Relaxed structures from a DFT study of Au on In's site in InP (F-43m)

They can include metastable forms and reference structures, such as a clean host or a free molecule. Learned potentials proposed many of the starting structures, and made any amorphous part.

A periodic cell (AuIn26P27, charge +1, net moment 3 μB), relaxed in HSE06 with forces of up to 0.15 eV/Å left:
54
Lattice="-8.8286 0 8.8286 0 8.8286 8.8286 -8.8286 8.8286 0" pbc="T T T"
In -2.941 2.939 0.031
In -5.889 5.9 0.017
Au -8.81 8.805 0.022
In -2.949 0.036 2.944
In -0.029 2.944 2.937
In -5.893 2.964 2.945
In -8.82 5.898 2.942
In -2.952 5.894 2.949
In -5.892 8.829 2.936
P -4.416 4.42 4.416
P -7.359 7.363 4.413
P -10.298 10.298 4.427
In -5.886 0.034 5.883
In -8.81 2.935 5.897
In -2.944 2.963 5.885
In -11.766 5.887 5.893
In -5.886 5.892 5.878
In -0.016 5.902 5.886
In -8.824 8.829 5.895
In -2.938 8.829 5.896
In -5.887 11.773 5.888
P -7.361 4.422 7.358
P -10.297 7.355 7.359
P -4.422 7.363 7.358
P -13.23 10.298 7.359
P -7.357 10.303 7.359
P -10.295 13.249 7.363
In -5.893 2.944 8.797
In -8.829 5.894 8.832
In -2.945 5.902 8.809
In -11.761 8.83 8.832
In -5.896 8.832 8.829
In -8.827 11.775 8.83
P -16.25 10.247 10.236
P -10.3 4.423 10.303
P -13.241 7.365 10.3
P -7.359 7.357 10.3
P -10.298 10.304 10.3
P -4.432 10.3 10.305
P -13.248 13.236 10.303
P -7.364 13.251 10.298
P -10.268 16.233 10.268
In -5.894 5.891 11.764
In -8.831 8.831 11.763
In -11.77 11.772 11.771
P -10.301 7.364 13.243
P -13.243 10.307 13.244
P -7.36 10.299 13.234
P -16.183 13.236 13.24
P -13.243 16.174 13.245
P -10.303 13.235 13.25
P -13.238 13.236 16.186
P -16.219 16.233 16.224
P -10.239 10.242 16.253

A periodic cell (AuIn26P27, charge +1, net moment 1 μB), relaxed in HSE06 with forces of up to 0.13 eV/Å left:
54
Lattice="-8.8286 0 8.8286 0 8.8286 8.8286 -8.8286 8.8286 0" pbc="T T T"
In -5.9 5.917 0.023
In -2.921 0.043 2.923
In -5.88 2.95 2.948
In -8.81 5.911 2.942
P -4.416 4.414 4.415
P -7.346 7.353 4.431
P -10.291 10.295 4.426
In -5.913 0.044 5.906
In -2.952 2.958 5.882
In -11.771 5.895 5.891
In -5.892 5.879 5.899
In -8.822 8.829 5.896
P -7.376 4.389 7.368
P -10.3 7.356 7.36
P -4.421 7.361 7.351
P -13.238 10.292 7.37
P -7.358 10.305 7.359
P -10.301 13.238 7.357
Au -8.838 0.066 8.824
In -5.909 2.926 8.832
In -8.83 5.894 8.83
In -2.924 5.927 8.808
In -11.764 8.828 8.838
In -5.895 8.83 8.823
In -8.828 11.779 8.831
P -10.202 16.239 10.237
P -10.29 4.388 10.285
P -13.234 7.355 10.312
P -7.359 7.356 10.301
P -16.212 10.178 10.285
P -10.3 10.305 10.301
P -4.415 10.293 10.287
P -13.24 13.25 10.297
P -7.353 13.235 10.308
In -11.765 5.879 11.764
In -5.891 5.896 11.767
In -14.703 8.839 11.79
In -8.836 8.83 11.764
In -17.653 11.758 11.757
In -11.772 11.78 11.771
P -10.311 7.358 13.234
P -13.245 10.314 13.243
P -7.372 10.297 13.24
P -16.188 13.25 13.25
P -10.304 13.254 13.236
P -13.245 16.191 13.244
In -8.85 5.923 14.727
In -11.779 8.854 14.706
In -14.715 11.781 14.718
In -8.86 11.759 14.727
P -10.275 10.201 16.202
P -13.251 13.254 16.189
P -16.262 16.241 16.277
In -11.755 11.756 17.633

A periodic cell (AuIn26P27, charge +1, net moment 3 μB), relaxed in DD-RSH-CAM with forces of up to 0.15 eV/Å left:
54
Lattice="-8.8286 0 8.8286 0 8.8286 8.8286 -8.8286 8.8286 0" pbc="T T T"
In -2.932 2.934 0.022
In -5.888 5.899 0.011
Au -8.805 8.806 0.02
In -2.946 0.035 2.944
In -0.028 2.942 2.937
In -5.886 2.965 2.937
In -8.817 5.9 2.942
In -2.952 5.891 2.944
In -5.893 8.83 2.937
P -4.414 4.418 4.414
P -7.358 7.364 4.415
P -10.298 10.298 4.429
In -5.885 0.036 5.879
In -8.802 2.936 5.888
In -2.943 2.963 5.886
In -11.764 5.887 5.891
In -5.881 5.893 5.877
In -8.824 8.829 5.897
In -5.887 11.773 5.887
P -7.356 4.422 7.356
P -10.297 7.355 7.361
P -4.417 7.365 7.355
P -13.23 10.297 7.359
P -7.357 10.305 7.36
P -10.293 13.25 7.362
In -5.893 2.942 8.799
In -8.826 5.891 8.829
In -2.942 5.903 8.811
In -11.762 8.829 8.833
In -5.895 8.83 8.826
In -8.827 11.776 8.83
P -16.246 10.249 10.24
P -10.299 4.421 10.299
P -13.244 7.364 10.299
P -7.358 7.357 10.297
P -10.299 10.305 10.3
P -4.426 10.3 10.299
P -13.247 13.237 10.302
P -7.362 13.253 10.295
P -10.266 16.231 10.272
In -5.894 5.891 11.763
In -8.83 8.831 11.761
In -11.769 11.774 11.771
P -10.301 7.363 13.236
P -13.242 10.307 13.243
P -7.354 10.301 13.225
P -16.183 13.235 13.238
P -10.3 13.236 13.249
P -13.241 16.173 13.243
In -8.844 5.902 14.711
In -11.762 8.83 14.719
P -10.236 10.244 16.245
P -13.235 13.235 16.184
P -16.214 16.23 16.214

A periodic cell (AuIn26P27, charge +1, net moment 1 μB), relaxed in DD-RSH-CAM with forces of up to 0.13 eV/Å left:
54
Lattice="-8.8286 0 8.8286 0 8.8286 8.8286 -8.8286 8.8286 0" pbc="T T T"
In -2.92 0.042 2.922
In -5.878 2.953 2.943
In -8.811 5.912 2.941
P -4.414 4.414 4.413
P -7.345 7.353 4.429
P -10.29 10.297 4.424
In -5.91 0.043 5.902
In -2.95 2.959 5.882
In -11.769 5.895 5.889
In -5.889 5.88 5.897
In -8.821 8.829 5.894
P -4.418 7.362 7.348
P -7.373 4.389 7.363
P -10.298 7.355 7.359
P -13.237 10.294 7.367
P -7.356 10.305 7.358
P -10.299 13.241 7.356
Au -8.831 0.053 8.826
In -5.91 2.925 8.832
In -14.725 5.916 8.846
In -8.828 5.892 8.828
In -2.923 5.928 8.809
In -11.764 8.829 8.836
In -5.892 8.83 8.822
In -8.827 11.78 8.829
P -10.21 16.235 10.244
P -10.29 4.389 10.284
P -13.234 7.356 10.309
P -7.357 7.355 10.298
P -16.209 10.183 10.285
P -10.299 10.305 10.299
P -4.413 10.295 10.285
P -13.24 13.249 10.294
P -7.352 13.238 10.305
In -11.764 5.88 11.761
In -5.89 5.896 11.765
In -14.702 8.842 11.788
In -8.833 8.831 11.763
In -17.649 11.756 11.754
In -11.77 11.782 11.769
P -10.31 7.358 13.231
P -13.243 10.315 13.241
P -7.369 10.3 13.236
P -16.187 13.249 13.246
P -10.302 13.252 13.236
P -13.243 16.191 13.242
In -8.847 5.924 14.723
In -11.774 8.858 14.705
In -14.714 11.782 14.717
In -8.859 11.757 14.727
P -10.27 10.2 16.202
P -13.247 13.251 16.187
P -16.251 16.236 16.264
In -11.749 11.753 17.627
